{"formula": "chalcopyrite CuBS₂", "case": "(110)-oriented surface, 5.3 Å thick film", "xc": "DFT-LDA", "remark": "doubtful: it includes the strain energy of another functional's geometry", "surface energy [J/m2]": 0.73}
{"formula": "GeSb₂Se₂Te₂", "sg": "R3m", "case": "Zn incorporated on the Sb sublattice (site 2 of 2), sublattice concentration 1/8", "xc": "rev-vdW-DF2", "substitution energy [eV]": -0.36}
{"formula": "corundum-type In2O3", "sg": "R-3c", "experiment": "In2O3 (Ia-3): band gap 2.6 eV", "xc": "DFT-LDA", "calculated smallest direct gap [eV]": 0.847}
{"formula": "B27 titanium monosilicide", "experiment": "formation enthalpy -145 kJ/mol (direct reaction calorimetry)", "xc": "GGA-PBEsol", "formation energy [eV/atom]": -0.86}
{"formula": "MgAg2", "sg": "Cmcm", "case": "(001) surface, 11.9 Å film", "xc": "PW91", "remark": "doubtful: the k-mesh, or the interpolation on it, may be too coarse", "work function [eV]": 4.25}
{"formula": "K₂Au₂GeSe₄", "sg": "Fddd", "case": "(010)-oriented surface, 7.0 Å thick film", "xc": "GGA-PBE", "electron affinity [eV]": 3.30}
{"formula": "PdSeS", "sg": "P2₁/c", "case": "(001)-oriented surface, 11.4 Å thick film", "xc": "SCAN", "remark": "doubtful: it includes the strain energy of another functional's geometry", "surface energy [J/m2]": 0.78}
{"formula": "1T-chromium ditelluride", "xc": "DFT-LDA", "density of states within about 0.2 eV of the Fermi level [states/eV per atom]": 0.567, "mean Fermi velocity [10⁵ m/s]": 4.663, "spin polarisation near the Fermi level [%]": 49.73, "largest spin moment on one atom [μB]": 2.539}
{"formula": "Ga3AlN4", "sg": "Cm", "case": "(010) surface, 7.9 Å film", "xc": "GGA-PBE", "remark": "doubtful: it includes the strain energy of another functional's geometry", "surface energy [J/m2]": 1.89}
{"formula": "GaAlS₃", "sg": "R3c", "case": "neutral Ga-site vacancy, supercell of 40 atoms", "xc": "r²SCAN+D3(BJ)-ATM", "remark": "doubtful", "net spin moment of the cell [μB]": 3}
{"formula": "NiAgCu₄", "sg": "Cm", "xc": "RPBE", "volume [Å³/atom]": 13.3}
{"formula": "Ca₃MnO₄", "sg": "C2/m", "case": "+0.5% biaxial epitaxial strain on (010), i.e. {110} referred to the cubic parent cell", "xc": "GGA-PBEsol", "largest spin moment on one atom [μB]": 4.418}